Computed values

SevenNet-0+D3(BJ) (machine-learned potential) gives orthorhombic ordered Ta₀.₅Nb₀.₅N [Imm2, no. 44] a bulk modulus of 340 GPa. DFT-PBEsol gives orthorhombic MnFe₂Co₂ [Fmmm, no. 69] a longest distance from Fe to its first shell of neighbours of 2.423 Å. DFT-PBE predicts that InAsS2 [P-6m2] has a lowest optical phonon at the zone centre (negative if imaginary) of -37.64 cm⁻¹. GW (G0W0 from PBE) gives trigonal ZrHf₂SSe₅ [P3m1, no. 156] a calculated band gap of 1.05 eV. r2SCAN+rVV10 predicts that monoclinic WCrB₈ [C2/m, no. 12] (remark: doubtful: it includes the strain energy of another functional's geometry) has an energy of formation of -0.17 eV per atom. DFT-PBE predicts that rhombohedral ordered In₀.₄Ga₀.₆As [R3m, no. 160] ((0001) biaxial strain, ε = -1%) has an energy relative to the unstrained cell of 2.092 meV/atom and a mean in-plane stress, positive in tension of -1.233 GPa. DFT-PBEsol predicts that GaAl7As4Sb4 [Cm] (+3% biaxial strain in the (100) plane, other dimensions held) (remark: doubtful: the gap is so narrow that the bands may be inverted) has a hole mass (harmonic mean over directions) of 0.137 m_e. DFT-PBE gives orthorhombic InGaAlN₃ [Imm2, no. 44] a hole mass (harmonic mean over directions) of 0.563 m_e. MACE-MPA-0 (machine-learned potential) gives rhombohedral CaFe₂ZrO₆ [R32, no. 155] a volume of 11.4 Å³ per atom. HSE06@PBE gives rhombohedral InGa₄AlAs₆ [R3, no. 146] a calculated smallest direct gap of 1.066 eV. DFT-PBEsol predicts that zinc blende aluminum nitride has a calculated smallest direct gap of 4.027 eV. Measurements on AlN (F-43m) find a smallest direct gap of 5.93 eV (film, spectroscopic ellipsometry). DFT-PBE gives monoclinic ZrGe₂SiO₈ [P2/m, no. 10] an energy relative to the Pmmm order of -23.86 meV/atom. optB86b-vdW predicts that NbMo3C2N2 [P3m1] (remark: doubtful: it includes the strain energy of another functional's geometry) has an energy of formation of -0.50 eV per atom. DFT-PBE gives Mg3CTe [Pm-3m] (+0.8% biaxial strain in the (001) plane) a calculated band gap of 0.76 eV. DFT-PBEsol predicts that L10 TiGa has a volume of 15.2 Å³ per atom. DFT-PBE predicts that orthorhombic ordered W₀.₅Mo₀.₅ [Cmmm, no. 65] ((001) biaxial strain, ε = -1.2%) has a volume of 15.8 Å³ per atom.